Computed values

rhombohedral BiSbSeTe<sub>2</sub> in R3m, #160, [0001] axis strained by +2.4%, remaining dimensions unchanged; HSE06@PBE; calculated band gap 0.20 eV
C54 TiSi2 in Fddd, +1% biaxial strain in the (001) plane; BLYP; calculated band gap 0.00 eV; vs lab value: unstrained TiSi2 (face-centred orthorhombic, Fddd): band gap 0 eV (a metal, no gap)
hexagonal AlB<sub>7</sub>N<sub>8</sub> in P-6m2, #187, at p = 2 GPa; HSE06@PBE; calculated band gap 3.85 eV
orthorhombic Ba<sub>2</sub>LaAg<sub>3</sub>O<sub>7</sub> in Pmmm, #47; GGA-PBEsol; calculated band gap 0.00 eV
wurtzite indium nitride in P6<sub>3</sub>mc, #186, (10-10) in-plane biaxial strain of -4.5%, no out-of-plane cell relaxation; MS2; calculated band gap 0.00 eV; vs lab value: unstrained InN (P63mc): band gap 0.7 eV (300 K, direct)
α-quartz GeO2 in P3221, +2.4% biaxial strain in the (0001) plane, other dimensions held; HSE06@PBE; calculated band gap 4.93 eV; vs lab value: unstrained GeO2 (hexagonal, quartz type, P3121): band gap 6.6 eV
vanadium disulfide, ultrathin sheet, lattice fixed to that of MoS<sub>2</sub>; HSEsol; calculated band gap 1.22 eV
trigonal Zr<sub>2</sub>HfN<sub>3</sub> in P-3m1, #164, lattice fixed to that of Zr<sub>2</sub>TiN<sub>3</sub>; GGA-PBEsol; calculated band gap 0.00 eV
tetragonal Sn<sub>5</sub>MgO<sub>6</sub> in P4mm, #99; DFT-LDA; calculated band gap 0.51 eV
rhombohedral ordered MnS<sub>0.5</sub>Se<sub>0.5</sub> in R-3m, #166, NSP calculation; RPBE; calculated band gap 0.00 eV
orthorhombic Pb<sub>2</sub>AsTaO<sub>6</sub> in Amm2, #38, -2% [001] uniaxial strain; GGA-PBEsol; calculated band gap 0.45 eV
MgFeO2 in P4/mmm; GGA-PBE; calculated band gap 0.00 eV
Ti in P6/mmm; SCAN; calculated band gap 0.00 eV; vs lab value: Ti (hexagonal): band gap 0 eV (a metal, no gap)
In3GaP4 in P-43m; r²SCAN; calculated band gap 1.23 eV; vs lab value: In0.75Ga0.25P (P63mc): band gap 1.6 eV (nanostructure, 10 K, photoluminescence assigned to band-to-band emission)
trigonal ordered Sn<sub>0.25</sub>Si<sub>0.75</sub> in P3m1, #156; r²SCAN; calculated band gap 0.15 eV
wurtzite aluminum antimonide, +2.4% biaxial strain parallel to (0001); PBE+D4; calculated band gap 0.62 eV; vs lab value: unstrained AlSb (phase not stated): band gap 1.6 eV (indirect, conduction minimum at X)